DFT results

Task: estimate the DFT (PBE) result for Ge₃Si₇ (R3m, No. 160) (at 3 GPa).
Answer: V/N 21 Å3/atom

Q: What does DFT (PBE) give for InGa₂Al₅N₈ (P-42m, No. 111)?
A: The V/N is 12 Å3/atom.

Q: What does DFT-LDA give for SrAu₅ (P6/mmm, No. 191) (+0.75% uniaxial strain along [0001])?
A: The V/N is 21 Å3/atom.
Experiment gives unstrained SrAu5 (P6/mmm) a volume of 21.10 Å³/atom (diffraction).

Q: What does MACE-MPA-0 (machine-learned potential) give for Cs2SnI6 (Fm-3m)?
A: The V/N is 48 Å3/atom.
Experiment gives it a volume of 43.67 Å³/atom (293 K, diffraction).

Q: What does GFN1-xTB (tight binding) give for SiGe (Pm, No. 6)?
A: The V/N is 23 Å3/atom.

Q: What does DFT (PBE) give for indium nitride?
A: The V/N is 16 Å3/atom.
In experiments on it, the volume is 15.39 Å³/atom (diffraction).

Task: estimate the DFT (PBE) result for Mg₃NF₃ (Pm-3m, No. 221).
Answer: V/N 11 Å3/atom
Experimentally, Mg3NF3 (Pm-3m) has a volume of 10.71 Å³/atom (diffraction).

Q: What does PET-OMAD-S (machine-learned potential) give for MgZnO2 (Pmn21) (+1% biaxial strain in the (001) plane)?
A: The V/N is 12 Å3/atom.